Computed values

tetragonal SrAg₂AlSb (I4mm, #107), Na_Sr, 1 out of 5 by PET-OMAD-S (machine-learned potential) => substitution energy 1.76 eV
spinel cadmium cobaltite by DFT (PBE) => lattice constant a 8.438 Å, density 6.507 g/cm³, mean distance to the nearest neighbour 1.973 Å, mean distance from Cd to its 4 nearest neighbours 2.143 Å
orthorhombic ordered W₀.₅Mo₀.₅Se₂ (Pmma, #51), freestanding sheet, 4L by r²SCAN+rVV10 => ionization potential 5.11 eV
FeB-type hafnium monosilicide, (0 0 1) slab, film thickness 13.1 Å by PET-OMAD-S (machine-learned potential) => surface energy 2.33 J/m²
monoclinic Ta₅Nb (P2/m, #10), (1 0 0) slab, film thickness 8.5 Å by DFT (PBE) => density of states at the Fermi level 1.328 states/eV per atom
orthorhombic tridymite (silica) (C222₁, #20) by DFT (PBEsol) => lattice constant a 4.982 Å, lattice constant b 8.839 Å, lattice constant c 8.313 Å [measured: a = 5.034, b = 8.755, c = 8.212 Å (diffraction, on the paper's own axes)]
Co3InSnS2 (R-3m), Sb substituting for Sn, 1 in 4 by DFT (PBEsol) (remark: doubtful: the moment doesn't fit the electron count, so bands are partly filled on this k-mesh) => net spin moment of the cell 0.786 μB, largest spin moment on one atom 0.079 μB
orthorhombic K₂SbNbO₆ (Amm2, #38) by r2SCAN meta-GGA => calculated widest gap near the Fermi level 1.156 eV, calculated gap between filled and empty levels 1.156 eV
PbO (Pmn21), sheet, 1 layer by HSE06@PBE => calculated band gap 3.16 eV [measured: bulk PbO (phase not stated): band gap 1.9 eV (298 K)]
hexagonal ScZn₂Te₃H (P6̄m2, #187), (112̄0) slab, film thickness 3.9 Å by SevenNet-l3i5 (machine-learned potential) => surface energy -0.10 J/m²
orthorhombic Ta₃WN₄ (Imm2, #44), (1 0 0) slab, film thickness 4.4 Å by r2SCAN meta-GGA => density of states within about 0.2 eV of the Fermi level 0.750 states/eV per atom
Mg2CaSn2S5 (I4/mmm) by PET-MAD-S 1.6 (machine-learned potential) => volume 21.9 Å³ per atom
cubic Ta₅AuS (F4̄3m, #216), Te_S, 1 out of 4 by rev-vdW-DF2 => density of states within about 0.4 eV of the Fermi level 0.578 states/eV per atom
zircon-type BNbO₄ by DFT (PBEsol) => lattice constant a 6.228 Å, lattice constant c 5.472 Å [measured: a = 6.214, c = 5.476 Å (zircon type)]
tetragonal CuTi₂S₄ (I4₁/amd, #141), Al_Cu, 1 out of 4 by DFT (PBEsol) => substitution energy -0.80 eV
cubic ordered Al₀.₂₅Ga₀.₇₅P (P4̄3m, #215) by DFT (PBEsol) => calculated band gap 1.53 eV
1T-titanium disulfide (P3̄m1, #164), Sᵢ×, in-plane strain: +1.5% biaxial, plane: (0001), cell size: 27 atoms, μ_Ti at the Ti-rich limit by DFT-LDA (remark: doubtful: it includes the strain energy of another functional's geometry) => defect formation energy 3.73 eV
rhombohedral In₄NP₃ (R3m, #160), (112̄0) slab, film thickness 10.2 Å by DFT (PBEsol) => electron affinity 4.54 eV
In2GaAs3 (P3m1), (11-20) surface, 6.3 Å film by PBE+D3(BJ) => electron affinity 4.43 eV
rhombohedral B₂NP (R3m, #160), (112̄0) slab, film thickness 5.8 Å by HSEsol => ionization potential 5.94 eV
rhombohedral TiGaCl₆ (R3, #146), freestanding sheet, 1 layer thick by rVV10 => cleavage energy 0.24 J/m²
monoclinic ordered Sb₂S₁.₅Te₁.₅ (Cm, #8), freestanding sheet, 1 layer thick by PBE+D3(BJ) => energy of formation -0.17 eV per atom
orthorhombic Nb₃TiO₈ (Cmmm, #65), (0 1 0) slab, film thickness 10.4 Å by DFT (PBE) => density of states within about 0.2 eV of the Fermi level 0.593 states/eV per atom
orthorhombic ordered Sn₀.₅Si₀.₃₇₅Ge₀.₁₂₅O₂ (Imm2, #44) by HSE06 hybrid DFT (remark: doubtful: it includes the strain energy of another functional's geometry) => energy of mixing from SnGeO4 and SnSiO4 in the Immm structure -5.301 meV/atom
hexagonal MoPI (P6₃mc, #186), freestanding sheet, 1 layer thick by r2SCAN meta-GGA (remark: doubtful: it includes the strain energy of another functional's geometry) => energy of formation 0.08 eV per atom
Mg2Pb (P-3m1), (10-10) surface, 5.9 Å film by r2SCAN meta-GGA => work function 3.48 eV
tin dioxide (SnO₂), film, in (001) orientation,, t ≈ 8 Å, outermost Sn atoms replaced with Si by DFT (PBE) => mean distance to the nearest neighbour 1.832 Å, height between the outermost atoms 6.388 Å, distance from a replaced site to the nearest atom of the rest of the film 1.668 Å
orthorhombic Ge₂N₂O (Cmc2₁, #36), (1 1 0) slab, film thickness 14.8 Å by MACE-MPA-0 (machine-learned potential) => surface energy 1.22 J/m²
wurtzite aluminum antimonide by DFT (PBE) => volume 30.1 Å³ per atom [measured: AlSb (F-43m): volume 28.86 Å³/atom (diffraction)]
rutile titanium dioxide (P4₂/mnm, #136), (1 0 0) slab, film thickness 9.2 Å by DFT (PBEsol) => ionization potential 7.71 eV [measured: TiO2 (P42/mnm): ionisation energy 8 eV ((110) face)]
AuIn2 (P4/nmm), (100) surface, 5.3 Å film by DFT (PBEsol) => work function 4.09 eV
V2AlC MAX phase (P63/mmc) by DFT-LDA => density of states within about 0.4 eV of the Fermi level 0.547 states/eV per atom